Computed values

At the PBEsol level, the (10-10) facet of hexagonal LiCaP (P-62m) (18.0 Å film) shows a mean NN distance of 2.696 Å, a film thickness t from the outermost nuclear positions of 16.90 Å and a shortest nearest-neighbor distance of 2.566 Å.

At the PBE level, the (11-20) facet of rhombohedral CoAuSi4 (R-3m) (3.9 Å film) shows a density of states within about 0.2 eV of the Fermi energy of 0.505 states/eV per atom.

According to PBE+D3, cubic ordered In0.25Ga0.75N (P-43m) has an energy relative to the composition-weighted average of InN and GaN in their F-43m forms of 45.05 meV atom⁻¹.

Measurements on undoped Al2SiO5 (kyanite, P-1) find a band gap of 9.4 eV (300 K, normal-incidence specular reflectance). At the PBEsol level, the neutral point defect V_O (site 5 of 10) in kyanite (Al2SiO5) (P-1) (32-atom cell) shows a computed largest gap near EF of 3.393 eV and a computed energy gap between occupied and unoccupied states of 3.393 eV.

According to PBE, the point defect Nd_Ce in cubic CeB6 (Pm-3m) (1 in 4) (remark: doubtful) has an electron spin polarization in an energy window around EF of 59.10 % and a net μ_spin per cell of 5.127 μ_B.

At the WC level, the (11-20) facet of rhombohedral Al2CTe (R3m) (5.4 Å film) shows an electron affinity χ of 4.1 eV.

In experiments on the (110) surface of CdTe (F-43m), the ionisation energy is 5.78 eV ((110) face). According to HSE06@PBE, the (110) facet of CdTe (6.9 Å film) has an ionization energy of 5.6 eV.

At the HSE06@PBE level, the (001) facet of rock-salt MgSe (10.9 Å film) shows an electron affinity χ of 3.0 eV.